Calculated properties

With PBEsol+DMFT, we obtain for a neutral Ba interstitial in BaFeO6I (space group P312) (27-atom cell) (remark: not the ground state) a largest persistent d-electron local moment in the paramagnet of 4.767 Bohr magnetons and a maximum instantaneous local moment of a d shell of 4.790 Bohr magnetons.

Calculations on Al2SiSe (space group I-42d) with PBEsol yield a ΔEf of -0.26 eV/atom.

Calculations on Pt substituting for Ti (site 2 of 2) in gamma-Ti3O5 (space group C2/c) (1 in 12) with PBEsol yield a substitution energy of 5.88 eV.

With N12, we obtain for Cs2SnCl4Br2 (space group I4/mmm) (remark: doubtful) a hole effective mass mh* harmonically averaged over directions of 1.822 mₑ.

With r²SCAN+rVV10, we obtain for a Bi substitutional on Se (Bi_{Se}) in PdSiS2Se (space group C2/m) (substituted fraction x = 1/6) a M_tot per cell of 1 Bohr magnetons and a maximum local spin moment of 0.183 Bohr magnetons.

With MACE-MPA-0 (machine-learned potential), we obtain for B20 nickel monosilicide a V/N of 11.2 Å³ per atom. Experimentally, NiSi (Pnma) has a volume of 12.10 Å³/atom (diffraction).

With HSE06, we obtain for a W substitutional on vanadium (W_{V}) (5-fold site) in Ti2V3C4 (space group C2/m) (substituted fraction x = 1/9) a DOS within ~0.4 eV of EF of 0.294 states/eV per atom.

With PBEsol, we obtain for a Mn substitutional on Fe (Mn_{Fe}) (14-fold site) in Fe3GaAl2 (space group P4/mmm) (substituted fraction x = 1/12) a DOS within ~0.4 eV of EF of 1.058 states/eV per atom, a M_tot per cell of 9.435 Bohr magnetons and a maximum local spin moment of 2.374 Bohr magnetons.